DFT results

According to AM05, Cr₃Ta₄C₇ (#146) (spins parallel) has a calculated VBM–CBM gap of 0.00 eV. At the GGA-PBEsol level, YGa₂B₂N₅ (#160) shows a spectral reflectance at 589 nm of 25.07 %, a refractive index at a wavelength of 589 nm of 3.002, an imaginary refractive index (589 nm) of 0.085, a refractive index at a wavelength of 193 nm of 2.396 and an imaginary refractive index (193 nm) of 1.058. At the r²SCAN+D3(BJ) level, C₆H₃Cl₃ (#15) (-2.4% biaxial strain in the (001) plane) shows an atomic volume of 14.1 A^3/atom. According to GGA-PBEsol, Mn₅B₂ (#15) (+3% uniaxial strain along [010], other dimensions held) has a net spin moment of 0.27 Bohr magnetons per atom. At the r²SCAN+D4 level, C₉H₁₁ClN₂O (#2) (at 0.5 GPa) (remark: doubtful) shows a m_h* (harmonic average over directions) of 1.827 m_e. According to MS-PBEl, Sn₄Pd (#68) has a D(E) averaged from about 0.2 eV below to about 0.2 eV above E_F of 0.322 states/eV per atom. At the HSE06+D3(BJ) level, ReWS₂Te₂ (#8) (at 4 GPa) shows a D(E) averaged from about 0.4 eV below to about 0.4 eV above E_F of 0.118 states/eV per atom. At the LDA+U level, Co₃HoB₂ (#191) (remark: doubtful) shows a D(E) averaged from about 0.2 eV below to about 0.2 eV above E_F of 0.553 states/eV per atom and a spin polarization near E_F of -3.65 %. At the GGA-PBEsol level, ZnCu₂Br₂I₂ (#1) shows a volumetric mass density of 5.297 g cm⁻³, an average distance from each atom to its closest neighbor of 2.472 Å, an a-axis lattice constant of 5.648 Å, a b-axis lattice constant of 5.771 Å, a length of lattice vector c of 7.014 Å and an average Cu-site bond length (4 nearest neighbors) of 2.499 Å. Measurements on unstrained Ni3Sn (P63/mmc) find a volume of 12.89 Å³/atom (diffraction). According to GGA-PBEsol, Ni3Sn (P63/mmc) (+1% uniaxial strain along [0001]) has an atomic volume of 12.5 A^3/atom. According to HSE06+D3(BJ), C₄₆H₄₄N₆S₂ (#2) has a calculated lowest direct band-gap energy E_dir of 1.265 eV. According to DSH, C₃HClTe₃ (#14) has a calculated lowest direct band-gap energy E_dir of 1.971 eV. At the r²SCAN level, TiHfMg₂N₄ (#1) (remark: doubtful: the cells may differ in a second way, such as a distortion that only some of them made, so their differences needn't come from the stated change) shows a calculated VBM–CBM gap of 1.19 eV. According to r²SCAN, Ti3CrC4 (R-3m) (remark: doubtful: it includes the strain energy of another functional's geometry) has a formation energy of -0.74 eV atom⁻¹. According to GGA-PBEsol, Ru₄InCo (#6) has a formation energy of 0.23 eV atom⁻¹. According to MACE-MPA-0 (machine-learned potential), TiSr₄Ba₂O₈ (#139) has a formation energy of -2.83 eV atom⁻¹. At the PBEsol+DMFT level, HfFe4Al8 (I4/mmm) (at 10 GPa) shows a largest local d moment surviving at long times in the paramagnet of 0.778 Bohr magnetons, a largest equal-time local magnetic moment of any d shell of 1.793 Bohr magnetons and a quasiparticle mass enhancement 1/Z of 2.220. According to SCAN, GaCuPd₂ (#123) (+1.6% biaxial strain in the (001) plane) has a D(E) averaged from about 0.2 eV below to about 0.2 eV above E_F of 0.197 states/eV per atom and an average band velocity magnitude at E_F of 6.561 10⁵ m/s. According to HSE, PtNiMo₂ (#25) (at 4 GPa) has an atomic volume of 13.8 A^3/atom. At the GGA-PBEsol level, ZnSn₂S₂Se (#36) shows an electron band mass of 0.51 m_e. In experiments on unstrained In3Cs (I-4m2), the volume is 34.77 Å³/atom (diffraction). At the PET-OMAD-S (machine-learned potential) level, In₃Cs (#119) (-1.5% uniaxial strain along [001]) shows an atomic volume of 34.4 A^3/atom. According to r²SCAN+D3(BJ), VMoS₂Se₂ (#187) has a D(E) averaged from about 0.2 eV below to about 0.2 eV above E_F of 0.270 states/eV per atom, a spin polarization near E_F of -39.21 %, a G_Hill of 33.68 GPa, an E_Hill of 82.09 GPa, an elastic stiffness constant C11 of 176.5 GPa and an elastic stiffness constant C12 of 37.29 GPa. At the r²SCAN level, Tl₃SeO₄F (#140) (+2.4% uniaxial strain along [001], other dimensions held) shows an average distance from each atom to its closest neighbor of 2.170 Å, a minimum first-shell coordination distance d_min of O of 1.663 Å and a distance from O to its farthest first-shell neighbor of 1.663 Å. At the TASK level, GaCuV₂ (#40) shows a D(E) averaged from about 0.2 eV below to about 0.2 eV above E_F of 0.805 states/eV per atom. When PuSb (Fm-3m) is measured, the ordered moment is 0.63 μB (for Pu). At the HSE level, plutonium monoantimonide (#123) (remark: doubtful: it relaxed to a cell whose proportions differ from the given one's by over 8%) shows a D(E) averaged from about 0.2 eV below to about 0.2 eV above E_F of 0.558 states/eV per atom, a spin polarization near E_F of 14.03 % and a largest single-site spin moment (m_max) of 5.143 Bohr magnetons. According to HSE, CdAg₂Br₂I₂ (#1) has a Debye temperature (elastic) of 100.4 K. At the PBEsol+D3(BJ) level, MgZnO2 (R-3m) (remark: doubtful: it includes the strain energy of another functional's geometry) shows a formation energy of -2.14 eV atom⁻¹. According to HSE, Au₃SrGe (#129) has a D(E) averaged from about 0.2 eV below to about 0.2 eV above E_F of 0.396 states/eV per atom. According to GGA-PBEsol, In₃PAs₂ (#44) has a formation energy of -0.20 eV atom⁻¹. According to r²SCAN+rVV10, HfPtS3Te (P3m1) has a volumetric mass density of 7.155 g cm⁻³, an average distance from each atom to its closest neighbor of 2.530 Å, an a-axis lattice constant of 3.697 Å, a length of lattice vector c of 11.71 Å and an average Pt-site bond length (3 nearest neighbors) of 2.462 Å. At the PBE0-1/3 level, WTl₆O₁₂ (#148) shows a calculated lowest direct band-gap energy E_dir of 2.739 eV. According to HSE, NiRhCo₄ (#187) has a calculated VBM–CBM gap of 0.00 eV.